r²SCAN+D4 gives the BiYO3 (0001) surface (R-3) an ionization potential (IP) of 4.7 eV.

VASP (PBEsol with hybrid band edges) predicts that ZnTe with 32% MgTe, doped with 10^18 cm⁻³ P, grown at 500 °C with anion share 0.25 and 10^−1 bar of hydrogen, annealed at 450 °C has a log10 p (cm^-3) of 16.19 and a dopant chemical potential relative to saturation of 0.359 eV.

DFT-r2SCAN predicts that the ordered Mg0.5Hg0.5 (2 1 1) surface (Pm-3m) has a surface energy of 0.7 J/m².

DFT-r2SCAN predicts that interstitial He in Y3Ni2Si3 (Cmcm) has an interstitial helium binding energy of -1.26 eV, a volume change on inserting one He atom of 2.9 Å³ and a He-induced change in net cell magnetic moment (one atom added) of 0.00 μ_B.

r²SCAN+rVV10 gives potassium cadmium trichloride (Pnma) an E_f of -1.8 eV/atom. Experimentally, KCdCl3 (Pnma) has a formation enthalpy of -844.7 kJ/mol (298 K, quoted from Glushko's handbook).

DFT-r2SCAN gives CuYSe2 (P21/c) a D_calc of 6.09 g/cc, a decomposition energy (negative if stable) of 15 meV/atom and a cohesive energy of the solid of 4.69 eV/atom. In the lab, CuYSe2 (trigonal, P-3) shows a density of 5.57 g/cm³ (X-ray).

DFT-r2SCAN gives SiO2: α-quartz with 1 B, 1 Na and 1 H added, and 1 O removed, in charge state +2, structure 5c766a an E − E_start of -4.13 eV.

Our DFT code (LDA, rigid bands) predicts that H|Ge1Si2|CN at +1% strain with 11.5×10¹² electrons per cm² has a band gap change due to the Stark effect of 62 meV, a voltage on the gate of 1.40 V and a t_CET of 1.71 nm.

DFT-HSE06 predicts that TmCsS2 (P63/mmc) (remark: 4f levels left out) has a theoretical band gap Eg of 3.0 eV.

VASP (PBE, rigid bands) gives Br|Si4|Br with 12.5×10¹² holes per cm² a band gap change due to the Stark effect of -52 meV, a voltage on the gate of -1.57 V and a t_CET of 1.53 nm.

DFT-HSE06 gives ScTlO2 (R-3m) a theoretical band gap Eg of 1.5 eV.

r²SCAN+rVV10 predicts that Bi3Ba (Pm-3m) has an E_f of -0.6 eV/atom.

DFT-r2SCAN gives Ag2SeO4 (Fd-3m) a net spin moment of 0.0 μB/atom.

RPBE gives the Be2Cu2Rh (0 0 1) surface (I4/mmm) a H adsorption energy (RPBE) of 0.07 eV, a N adsorption energy (RPBE) of -0.01 eV and a DFT-RPBE ΔΔE_ads(H − N) of 0.09 eV.

DFT-r2SCAN predicts that ScAlN2 (R-3m) has a cell volume per atom of 10 Å3/atom.

r²SCAN+rVV10 predicts that Li2CdCl4 (R-3m) has a D_calc of 2.77 g/cc, a decomposition energy (negative if stable) of 85 meV/atom and a cohesive energy of the solid of 3.14 eV/atom.

VASP (PBEsol) gives cubic BN, doped with 10^18.5 cm⁻³ Be, grown at 1100 °C with anion share 0 a log10 p (cm^-3) of 17.81, a log10 of the compensating charge density in e/cm³ of 15.86 and a dopant chemical potential relative to saturation of 0.803 eV.

DFT-PBEsol predicts that In4P3Sb subjected to a strain of −2% has a ΔE vs. binaries of 41.3 meV/atom.

PET-MAD gives the PbAgY (11-21) surface (P-62m) a ΔE_ads of undissociated N2 (relaxed and computed with an ML potential) of -0.47 eV.

HSE (33% exact exchange) with charged-cell correction gives GaAs doped to 10^19.7 cm⁻³ with zinc and grown at 1000 °C with the anion chemical potential a fraction 0.65 of the way from the anion-poor to the anion-rich limit an acceptor ionization energy EA of 0.0236 eV.

r²SCAN+rVV10 gives Cs3Er2Cl9 (R-3c) (remark: 4f moments left out) a net spin moment of 0.0 μB/atom.

DFT-r2SCAN predicts that the Nd4N2Se3 (1 0 -1) surface (C2/m) has a surface energy of 0.8 J/m².

Our DFT code (PBEsol) predicts that Si: silicon with 1 N and 2 O added, and 2 Si removed, in charge state −1, structure e6bea4 has an E − E_start of -0.40 eV.

DFT-HSE06 gives Be2ZnO3 (Cc) a theoretical band gap Eg of 5.6 eV.

DFT-r2SCAN gives Os2HfSc (Fm-3m) a cell volume per atom of 17 Å3/atom.

r²SCAN+rVV10 gives lead selenide (Cmcm) a decomposition energy (negative if stable) of 35 meV/atom.

Our DFT code (r²SCAN) predicts that GaSe doped to 10^17.1 cm⁻³ with cadmium and grown at 800 °C with the anion chemical potential a fraction 1 of the way from the anion-poor to the anion-rich limit has a log10 p (cm^-3) of 16.82, a log10 of the compensating charge density in e/cm³ of 13.23 and a dopant chemical potential relative to saturation of -0.183 eV.

DFT-r2SCAN predicts that AgNaH2 (I-42d) has a hydrogenic acceptor binding energy of 185.07 meV, an effective Bohr radius of a hydrogenic acceptor of 4.7 Å, a hydrogenic donor binding energy of 92.66 meV, a hydrogenic donor radius of 9.1 Å and a static relative permittivity εr screening a point charge of 8.5.

r²SCAN+rVV10 predicts that Ba3ScTe2S3 (P63/mcm) has a theoretical band gap Eg of 0.0 eV.

DFT-r2SCAN predicts that MgLa2Te4 (Fd-3m) has a cell volume per atom of 39 Å3/atom.

DFT-r2SCAN predicts that CaBaSiSeS3 (Pnma) has a theoretical smallest valence-to-conduction band separation at the same k-point of 3.41 eV.

DD-r²SCANH with spin-orbit coupling predicts that LuAP (R3c) has a theoretical band gap Eg of 8.4 eV.